With GGA-PBE, we obtain for SnGeC2Si8 in Cm, #8 a density of 3.419 g/cm3, an average nearest-neighbor distance of 2.137 Å, a unit cell dimension a of 19.24 Å, a lattice parameter b of 3.603 Å, a unit cell dimension c of 6.166 Å and a β (conventional cell) of 90.39 deg.

With SevenNet-0 (machine-learned potential), we obtain for the (1 0 1) MoCo surface in P4/mmm, #123 (8.5 Å film) a surface energy σ of 2.32 J m-2.

Calculations on the (1 1 0) beta-cristobalite silica surface in I-42d, #122 (7.1 Å film) with PBE0@PBE yield a computed minimum direct energy gap of 6.257 eV. When bulk SiO2 (P42/mnm) is measured, the optical gap is 8.75 eV (single crystal, 290 K, optical absorption threshold).

With GGA-PBE, we obtain for a sheet of BiSbIBr5 (remark: doubtful: the cell and its end members may not have kept one structure) an E_mix (reference: BiSbI6 and BiSbBr6 sheets of the same type) of 1.116 meV atom⁻¹.

Calculations on Mn_Fe in diiron boride (Fe2B) in I4/mcm, #140 (6.25% Mn) with GGA-PBEsol yield a unit cell dimension a of 4.986 Å, a unit cell dimension c of 4.142 Å, a ⟨d_NN⟩ (dopant site, 15-fold coordination) of 2.447 Å and a volume change per atom of -0.336 %.

With GGA-PBE, we obtain for Sn_Al (site 1 of 2) in GaAl2Sb3 in P3m1, #156 (1 in 8) a substitution energy of 0.83 eV.

With GGA-PBEsol, we obtain for the (0 1 0) surface of gold(III) oxide (Au2O3) in Fdd2, #43 (12.8 Å film) a computed band gap of 0.23 eV.

With HSE, we obtain for Pb_In (site 2 of 4) in In4AlP5 in Cm, #8 (1 in 12) (remark: doubtful) a total magnetic moment per cell of 0.500 μB and a largest local magnetic moment (spin contribution) of 0.049 μB.

Calculations on HfTiSi2 in P21/m (under -0.8% of biaxial strain in the (001) plane (on the ordered crystal's own axes)) with GGA-PBE (remark: doubtful: the average over energy may be far from the value at the Fermi level itself, and can even change the other way) yield a density of states within about 0.4 eV of the Fermi energy of 0.353 states/eV per atom.

With PBE0@PBE, we obtain for the (10-10) surface of cesium calcium bromide (CsCaBr3) in P6_3/mmc, #194 (6.7 Å film) a conduction band minimum below the vacuum level of 0.73 eV.

Calculations on a neutral Ge vacancy (site 2 of 4) in Sn3SiGe4 in P3m1 (32-atom cell) with LDA yield a density of states within about 0.4 eV of the Fermi energy of 0.215 states/eV per atom.

With GGA-PBEsol, we obtain for WN in P63/mmc a unit cell dimension a of 2.823 Å, a unit cell dimension c of 5.749 Å, a density of 16.55 g/cm3, an average nearest-neighbor distance of 2.173 Å and a minimum nearest-neighbour distance of 2.173 Å. In the lab, WN (phase not stated) shows a density of 15940 kg/m³, or 15.94 g/cm³.

With GGA-PBEsol, we obtain for InGa4AlN6 in P3 an enthalpy of formation of -0.66 eV atom⁻¹.

Calculations on Ga substituting for Ge (site 2 of 2) in Pt2Ge in P31m (1 in 9) with GGA-PBE yield a density of states within about 0.4 eV of the Fermi energy of 0.277 states/eV per atom.

With MACE-MPA-0 (machine-learned potential), we obtain for the (0 0 1) surface of lanthanum orthoantimonate (LaSbO4) in Pbcn, #60 (7.7 Å film) a surface energy σ of 1.13 J m-2.

Calculations on a (001) film of MgCuAl2 (about 14 Å thick, with Cd for the outermost Al) with GGA-PBEsol yield a density of states within about 0.2 eV of the Fermi energy of 0.401 states/eV per atom.

Calculations on Sb substituting for Ni in NiCo2S4 in I41/amd (1 in 4) with LDA yield a density of states within about 0.4 eV of the Fermi energy of 0.479 states/eV per atom.

Calculations on the (11-20) Ga3Al2P5 surface in R3m, #160 (7.7 Å film) with PET-OMAD-S+D3(BJ) (machine-learned potential) yield a surface energy σ of 1.22 J m-2.

With GGA-PBEsol, we obtain for the (0 0 1) YbSi surface in Cmcm, #63 (9.6 Å film) a density of states within about 0.2 eV of the Fermi energy of 0.291 states/eV per atom.

With r²SCAN, we obtain for neutral V_Mg in MgCdSe2 in P3m1, #156 (36-atom cell) an average nearest-neighbor outward relaxation at the defect site of -0.034 Å and a largest displacement magnitude among host-lattice atoms of 0.243 Å.

Calculations on the (11-20) InAlPSb surface in R3m, #160 (8.4 Å film) with GGA-PBEsol yield a conduction band minimum below the vacuum level of 4.10 eV.

With rev-vdW-DF2, we obtain for As4S4TeSe in Imm2 a reciprocal of the direction-averaged inverse hole effective mass of 0.596 m_0.

Calculations on the (11-20) surface of silver indium telluride (AgInTe2) in R3m, #160 (7.0 Å film) with GGA-PBE yield a computed band gap of 0.54 eV. Experimentally, bulk AgInTe2 (I-42d) has a band gap of 1.0 eV (bulk).

With LDA, we obtain for neutral V_H in δ-titanium hydride in Fm-3m, #225 (48-atom cell, Ti-rich) (remark: doubtful: it includes the strain energy of another functional's geometry) a defect formation enthalpy ΔH_f of 0.17 eV.

With GGA-PBE, we obtain for WNbS2Se2 in P-6m2, #187 a density of states within about 0.4 eV of the Fermi energy of 0.395 states/eV per atom.

With PBE0@PBE, we obtain for the (001) surface of HfOS in P213 (5.6 Å film) an E_vac − E_VBM of 6.72 eV.

With GGA-PBE, we obtain for the (1 0 0) IrNiGeSi surface in Pmn2_1, #31 (7.1 Å film) a density of states within about 0.2 eV of the Fermi energy of 0.538 states/eV per atom.

Calculations on a (311) film of Al (about 11 Å thick) with GGA-PBEsol yield a work function φ of 4.32 eV.

With GGA-PBE, we obtain for Mg2GeSiN4 in P2_1, #4 an average electron effective mass of 0.30 m_0.

With GGA-PBEsol, we obtain for the (0 1 0) monoclinic KO3Cl surface in P2_1/m, #11 (8.4 Å film) a conduction band minimum below the vacuum level of 1.59 eV.

With revPBE, we obtain for HfZr2CN2 in Immm, #71 (remark: doubtful: it includes the strain energy of another functional's geometry) an enthalpy of formation of -1.43 eV atom⁻¹.

Calculations on a free-standing 2D crystal of Bi4Sb2Te9 with GGA-PBEsol yield a unit cell dimension a of 4.297 Å, a lattice parameter b of 22.38 Å, an average nearest-neighbor distance of 3.030 Å, a vertical distance between the top and bottom atoms of 7.547 Å and an average nearest-neighbor distance around Te (CN = 3) of 3.070 Å.